{"compound": "CoGa₃Sc", "space_group": "Pnma", "method": "r²SCAN", "volume [Å³/atom]": 15.9}
{"compound": "B₂FeW₂", "space_group": "Immm", "method": "r²SCAN", "volume [Å³/atom]": 10.3}
{"compound": "laitakarite (Bi₄Se₃)", "method": "r²SCAN+rVV10", "volume [Å³/atom]": 30.6, "expt.": "volume 30.08 Å³/atom (diffraction)"}
{"compound": "aurostibite (AuSb₂)", "method": "r²SCAN", "volume [Å³/atom]": 25.4, "expt.": "volume 24.60 Å³/atom (diffraction)"}
{"compound": "B₂CeCrO₆", "space_group": "R-3", "method": "r²SCAN+U", "volume [Å³/atom]": 10.9}
{"compound": "B₂Ni₅Y", "space_group": "Immm", "method": "r²SCAN", "volume [Å³/atom]": 11.0}
{"compound": "double perovskite Ba₂O₆SbY", "method": "r²SCAN", "volume [Å³/atom]": 15.0}
{"compound": "Al₃Cu₆Zn", "space_group": "P2₁/m", "method": "r²SCAN", "volume [Å³/atom]": 12.5}
{"compound": "Al₆Fe₆Ti", "space_group": "Immm", "method": "r²SCAN", "volume [Å³/atom]": 13.4}
{"compound": "InHf2ZrN2", "space_group": "P63/mmc", "method": "r²SCAN", "volume [Å³/atom]": 15.2}
{"compound": "O₅Ti₂V", "space_group": "Cmcm", "method": "r²SCAN+U", "volume [Å³/atom]": 11.6}
{"compound": "FeIn₃", "space_group": "P4₂/mnm", "method": "r²SCAN", "volume [Å³/atom]": 21.8}
{"compound": "B₃Bi₂Li₃O₉", "space_group": "P2₁/c", "method": "r²SCANh", "volume [Å³/atom]": 10.8}
{"compound": "Ge4Sb2Te7", "space_group": "R-3m", "method": "r²SCAN+D4", "volume [Å³/atom]": 28.9}
{"compound": "laurionite (ClHOPb)", "method": "r²SCAN", "volume [Å³/atom]": 17.6, "expt.": "volume 17.33 Å³/atom (diffraction)"}
{"compound": "B₂FeMn", "space_group": "Pmc2₁", "method": "r²SCAN", "volume [Å³/atom]": 8.3}
{"compound": "CdIn₄P₄Se", "space_group": "I-4", "method": "r²SCAN+rVV10", "volume [Å³/atom]": 26.1}
{"compound": "Mg₂Sc₃Tc", "space_group": "P-3m1", "method": "revTPSS", "volume [Å³/atom]": 19.9}
{"compound": "Pd13Te2", "space_group": "C2/m", "method": "r²SCAN", "volume [Å³/atom]": 15.7}
{"compound": "CaN₂Nb", "space_group": "R-3m", "method": "r²SCAN", "volume [Å³/atom]": 12.1}
{"compound": "kyawthuite (BiO₄Sb)", "method": "r²SCAN", "volume [Å³/atom]": 13.1, "expt.": "volume 12.86 Å³/atom (293 K, diffraction)"}
{"compound": "Ba₂CoO₆Te", "space_group": "C2/m", "method": "HSE06", "volume [Å³/atom]": 13.9}
{"compound": "GaO₆Sb₃", "space_group": "Cc", "method": "r²SCANh", "volume [Å³/atom]": 16.5}
{"compound": "AuS", "space_group": "C2/m", "method": "optB86b-vdW", "volume [Å³/atom]": 21.3}